According to DFT-r2SCAN, RhPt₃ (space group Cmmm) has an average volume per atom of 14.9 Å³/atom.

At the AM05 level, AuMgBa₂ (space group P4/mmm) shows an average volume per atom of 34.8 Å³/atom.

According to vdW-DF-cx, Ca2PdNiZn (space group Imm2) (at 10 GPa) has an average volume per atom of 17.5 Å³/atom.

According to DFT-PBEsol, cadmium stannate (space group Pbam) ([001] axis strained uniaxially by +0.75%) has an average volume per atom of 12.7 Å³/atom. In experiments on unstrained Cd2SnO4 (Pbam), the volume is 12.51 Å³/atom (diffraction).

At the DFT-HSE06 level, PtBaSbGe₂ (space group Fmm2) shows an average volume per atom of 23.4 Å³/atom.

According to MACE-MPA-0 (machine-learned potential), Al5P3As2 (space group Cm) has an average volume per atom of 21.7 Å³/atom.

At the DFT-PBEsol level, Sn₂Mg₂Sr (space group I4/mmm) ([110] axis strained uniaxially by -1.2%) shows an average volume per atom of 27.4 Å³/atom.

According to DFT-PBEsol, YSc3Cu4Si4 (space group C2/m) has an average volume per atom of 16.1 Å³/atom.

According to DFT-HSE06, Pb₂Ca₆NF (space group Fm-3m) has an average volume per atom of 24.0 Å³/atom.

At the PET-OMat-S (machine-learned potential) level, Ni₈Pd₃Co (space group C2/m) shows an average volume per atom of 12.0 Å³/atom.

According to HSE12, ZrGe (space group Cmcm) has an average volume per atom of 18.5 Å³/atom.

According to DFT-PBEsol, ScSr₂O₃Cl (space group P4/nmm) has an average volume per atom of 16.4 Å³/atom.

At the DFT-HSE06 level, normal spinel Mg2SnO4 (space group Fd-3m) shows an average volume per atom of 11.2 Å³/atom.

According to SevenNet-0+D3(BJ) (machine-learned potential), SnSbSe₃ (space group R-3) (remark: doubtful: it relaxed to a cell whose proportions differ from the given one's by over 8%) has an average volume per atom of 26.5 Å³/atom.

According to PET-OMat-S (machine-learned potential), Zn₂MgO₃ (space group I-4m2) has an average volume per atom of 12.3 Å³/atom.

According to DFT (LDA), Ti3Mo2 (space group I4/mmm) has an average volume per atom of 15.2 Å³/atom.

At the DFT (LDA) level, ZrTe (space group Fm-3m) shows an average volume per atom of 23.7 Å³/atom. In experiments on ZrTe (P-6m2), the volume is 23.63 Å³/atom (diffraction).

According to PET-OMat-S+D3(BJ) (machine-learned potential), PbZr₂GeS₆Se₂ (space group Cm) (under 6 GPa) has an average volume per atom of 19.8 Å³/atom.

At the DFT-r2SCAN level, AlAu₂In (space group P4/mmm) shows an average volume per atom of 18.6 Å³/atom.

According to DFT-PBEsol, IrPS (space group P2₁3) has an average volume per atom of 14.9 Å³/atom.

According to DFT-PBEsol, Cu₂Ge₂STe₃ (space group R3m) has an average volume per atom of 20.6 Å³/atom.

At the DFT-PBEsol level, V₂HfBaO₈ (space group P-3m1) shows an average volume per atom of 16.4 Å³/atom.

According to DFT-r2SCAN, tungsten digermanide (space group Fddd) has an average volume per atom of 15.1 Å³/atom.

According to rVV10, Pb₂BeMgAs₄ (space group I-4) has an average volume per atom of 27.4 Å³/atom.

According to DFT-r2SCAN, InAu2Sb (space group R-3m) has an average volume per atom of 22.9 Å³/atom.

At the rev-vdW-DF2 level, GaAu₂Y₃ (space group P4/mmm) shows an average volume per atom of 22.8 Å³/atom.

According to PET-MAD-S 1.6 (machine-learned potential), AlGa₂HgBa (space group I-4m2) has an average volume per atom of 23.8 Å³/atom.

According to PET-MAD-S 1.6 (machine-learned potential), AlInPAs (space group R3m) (-1% (0001) biaxial strain) has an average volume per atom of 23.9 Å³/atom.

At the DFT-HSE06 level, chalcopyrite TlCuSe₂ shows an average volume per atom of 25.8 Å³/atom. Measurements on it find a volume of 24.81 Å³/atom (diffraction).

According to PET-OMAD-S (machine-learned potential), CaAu₄Sb₂ (space group R-3m) has an average volume per atom of 21.3 Å³/atom.

According to vdW-DF3-opt2, AgSe (space group C2/m) has an average volume per atom of 21.5 Å³/atom.

According to DFT-r2SCAN, Ta₂VTiO₈ (space group Imm2) has an average volume per atom of 11.2 Å³/atom.